Computed values

r2SCAN+rVV10 gives BiZrTe2 (space group P2_1/m, no. 11) a bulk modulus B of 30 GPa. r²SCAN predicts that Ta3ReSb12O32 (space group P1, no. 1) has a density of 7.04 g/cm³, an energy relative to competing phases of 13 meV per atom and a cohesive energy (E_coh) of 4.99 eV atom⁻¹. r²SCAN predicts that Rb4Cu8ScGa11O24 (space group P2/m, no. 10) has a magnetic moment per atom of 0.00 Bohr magnetons per atom. r²SCAN predicts that neutral V_O in NaLaHf2O6 (space group Pmn2_1, no. 31) (μ_O at the O-rich limit) has a defect formation enthalpy ΔH_f of 6.93 eV. r²SCAN predicts that RbBa2AgHg2Se2S2F2 (space group C2/m, no. 12) has a volume per atom of 26.5 A^3/atom. r²SCAN predicts that NiZn2 (space group P63/mmc) has a density of 8.45 g/cm³, a cohesive energy (E_coh) of 2.65 eV atom⁻¹ and a density of states at the Fermi energy of 0.451 per eV per atom. In experiments on GaP (F-43m), the shear modulus is 56.5 GPa and the Young's modulus is 139 GPa (polycrystal, 298 K). r²SCAN predicts that GaP has a shear modulus of 58 GPa and a modulus of elasticity in tension of 142 GPa. r²SCAN predicts that ordered SrZnSn0.5Si0.5 (space group Pmmn, no. 59) has a calculated E_g of 0.00 eV. r²SCAN gives a (1 1 0)-oriented Li4Cu2Zn7Al4Se16 surface (space group I-42m, no. 121) a γ_surf of 0.52 J/m². r2SCAN+D4 gives CuAlP2Se6 (space group R3, no. 146) a magnetic moment per atom of 0.00 Bohr magnetons per atom. r²SCAN gives BaBeO2 (space group Cmce, no. 64) a volume per atom of 13.0 A^3/atom. r2SCAN+rVV10 gives MnSbS2Br (space group C2/m, no. 12) a magnetic moment per atom of 0.00 Bohr magnetons per atom. r²SCAN predicts that a dilute solid solution of oxygen in BaGeC (space group R-3m, no. 166) has a solution energy of O on the C site of -1.75 eV, a solution energy of O on the C site at saturation of 2.83 eV and a misfit volume of substitutional oxygen on the carbon sublattice of -10.4 Å³. an estimate of Ce³⁺'s light (PBEsol ΔSCF and a learned potential's force constants, scaled to measurement) predicts that Na11La3H8O6 (space group Cmmm, no. 65) has an estimated E_em (Ce³⁺, 5d→4f) of 2.18 eV. r²SCAN gives neutral V_Zn in pyrite-type ZnS2 a total magnetic moment difference (cell with one vacancy minus perfect cell) of 0.00 μ_B. GGA-PBEsol predicts that Mo2N3 (space group Cmcm) has a shear modulus of 105 GPa and a modulus of elasticity in tension of 279 GPa.